According to PBE, K1 Te1 (P63/mmc, #194) has a volume of 43.1 Å³/atom. Experimentally, K1 Te1 (P63/mmc) has a volume of 42.70 Å³/atom (diffraction). At the r2SCAN level, B2 Hf3 Ir5 (P4/mbm, #127) shows a volume of 14.4 Å³/atom. Experiment gives it a volume of 14.25 Å³/atom (diffraction). At the r2SCAN+rVV10 level, As1 Cd1 Sb8 (P3m1, #156) (nonmagnetic calculation) shows a volume of 29.7 Å³/atom. According to r2SCAN+rVV10, F16 Sn6 Zr1 (C2/c, #15) has a volume of 16.7 Å³/atom. According to r2SCAN, Al3 B4 V1 (R-3m, #166) has a volume of 10.2 Å³/atom. At the r2SCAN level, N2 Sc1 Sr1 (R-3m, #166) shows a volume of 14.5 Å³/atom. According to r2SCAN, Na1 S1 Se1 Ta1 (P3m1, #156) has a volume of 19.0 Å³/atom. At the r2SCAN level, LiSrIBr2 (P63/mmc) shows a volume of 33.8 Å³/atom. At the r2SCAN+rVV10 level, Ca1 N1 Ni1 (P-6m2, #187) shows a volume of 17.6 Å³/atom. In experiments on Ca1 N1 Ni1 (P42/mmc), the volume is 14.98 Å³/atom (diffraction). According to r2SCAN, Bi1 K1 O3 Sr1 (P-3, #147) has a volume of 19.3 Å³/atom. At the r2SCAN level, Al1 O3 Rh1 (R3m, #160) shows a volume of 9.8 Å³/atom. At the r2SCAN level, Lu1 Si2 Tc2 (I4/mmm, #139) shows a volume of 16.6 Å³/atom.